Computed values

Calculations on FeVSb (space group P63/mmc) with DFT (PBEsol) yield a V/N of 14.1 Å^3/atom.
With DFT (PBEsol), we obtain for CdZnCuMgSe4 (space group I-4) (under an applied pressure of 4 GPa) a V/N of 22.5 Å^3/atom.
With r²SCAN+SOC, we obtain for Nb4CN3 (space group P2/m) a V/N of 10.8 Å^3/atom.
Calculations on HfTi3N2 (space group Imma) with r²SCAN+SOC yield a V/N of 13.1 Å^3/atom.
Calculations on layered NbLiO2 (+1% isotropic strain within the (10-10) plane) with DFT (PBEsol) yield a V/N of 9.6 Å^3/atom. Measurements on unstrained NbLiO2 (P63/mmc) find a volume of 9.66 Å³/atom (diffraction).
With TM, we obtain for MgTiCu2 (space group Fm-3m) a V/N of 14.2 Å^3/atom.
Calculations on TaTi3N (space group Pm-3m) with MS0 yield a V/N of 14.4 Å^3/atom.
Calculations on NbMoRuNi (space group P-1) with HSE06 hybrid DFT yield a V/N of 14.0 Å^3/atom.
Calculations on Mo4Hf (space group R-3m) with HISS yield a V/N of 16.3 Å^3/atom.
Calculations on Au3AsSe4 (space group P-43m) with r2SCAN meta-GGA yield a V/N of 22.4 Å^3/atom.
With optPBE-vdW, we obtain for CuAgSrGe2 (space group I-4m2) a V/N of 20.8 Å^3/atom.
Calculations on CaCsP (space group P4/nmm) (-1% isotropic strain within the (001) plane) with optB88-vdW yield a V/N of 33.9 Å^3/atom.
With SOGGA, we obtain for TaNi2 (space group I4/mmm) a V/N of 12.7 Å^3/atom. In the lab, it shows a volume of 13.23 Å³/atom (diffraction).
Calculations on TiMo5Ge2 (space group P-4m2) with MACE-MPA-0 (machine-learned potential) yield a V/N of 15.3 Å^3/atom.
With r2SCAN meta-GGA, we obtain for BiPdBaO6 (space group P312) a V/N of 16.3 Å^3/atom.
With r2SCAN meta-GGA, we obtain for Ag3AsSe4 (space group P-43m) a V/N of 26.1 Å^3/atom.
With DFT (PBEsol), we obtain for CdSb2 (space group I4122) a V/N of 30.6 Å^3/atom.
Calculations on SrSb2HfO6 (space group R3) with MACE-MPA-0 (machine-learned potential) yield a V/N of 17.8 Å^3/atom.
Calculations on RhNaK2H6 (space group P-3m1) with MS1 yield a V/N of 16.8 Å^3/atom.
Calculations on Hf2Y2GeSi (space group P4mm) with SOGGA11 yield a V/N of 23.7 Å^3/atom.
With MACE-MPA-0+D3(BJ) (machine-learned potential), we obtain for Lu4Sr3O9 (space group R32) a V/N of 15.2 Å^3/atom.
Calculations on HgCd2Te3 (space group Imm2) with SCAN+rVV10 yield a V/N of 34.2 Å^3/atom.
Calculations on Ga2AlNa3O6 (space group C2/m) with MACE-MPA-0 (machine-learned potential) yield a V/N of 10.4 Å^3/atom.
Calculations on Bi2Sc6SbS3 (space group C2/m) (+1.6% strain applied along the [010] axis) with HSE06 hybrid DFT yield a V/N of 21.7 Å^3/atom.
Calculations on NiNb (space group Pmma) with r2SCAN meta-GGA yield a V/N of 14.1 Å^3/atom.
Calculations on AlInSbBi (space group Pmm2) (-0.8% biaxial strain in the (010) plane) with DFT (PBEsol) yield a V/N of 32.9 Å^3/atom.
Calculations on Mo3WO12 (space group P1) with r²SCAN+SOC yield a V/N of 13.2 Å^3/atom.
With r²SCAN+D3(BJ), we obtain for SnSr2O4 (space group Cmce) (-2% isotropic strain within the (100) plane) a V/N of 14.4 Å^3/atom.
Calculations on Al2GaZn2 (space group P-3m1) with DFT (PBEsol) yield a V/N of 17.3 Å^3/atom.
With MACE-MPA-0 (machine-learned potential), we obtain for Cu3CrTe4 (space group P-43m) a V/N of 26.9 Å^3/atom.
With PET-OMat-S (machine-learned potential), we obtain for Mo3Nb5 (space group P4/mmm) (under an applied pressure of 6 GPa) a V/N of 16.8 Å^3/atom.
With r²SCAN+D3(BJ), we obtain for WVO5 (space group P4/n) a V/N of 13.1 Å^3/atom.